{"formula": "zirconium nitride fluoride", "sg": "R-3m", "xc": "rev-vdW-DF2", "V/N [Å³ per atom]": 13}
{"formula": "K2CoF5", "sg": "P4/mmm", "xc": "r²SCAN+U", "V/N [Å³ per atom]": 17}
{"formula": "cesium auride", "sg": "Cmcm", "xc": "DFT-r2SCAN", "V/N [Å³ per atom]": 40, "measured": "CsAu (Pm-3m): volume 38.60 Å³/atom (293 K, diffraction)"}
{"formula": "Mn5Ni7Cu4Ge4", "sg": "C2", "xc": "DFT-r2SCAN", "V/N [Å³ per atom]": 12}
{"formula": "KLiMnO2", "sg": "C2/m", "xc": "DFT-r2SCAN", "V/N [Å³ per atom]": 13}
{"formula": "Sr2FeO3Br", "sg": "P4/nmm", "xc": "DFT-r2SCAN", "V/N [Å³ per atom]": 17, "measured": "volume 16.72 Å³/atom (diffraction)"}
{"formula": "CaLu4ON4", "sg": "I4/mmm", "xc": "DFT-r2SCAN", "V/N [Å³ per atom]": 13}
{"formula": "LiYbSb", "sg": "Pnma", "xc": "DFT-r2SCAN", "V/N [Å³ per atom]": 24}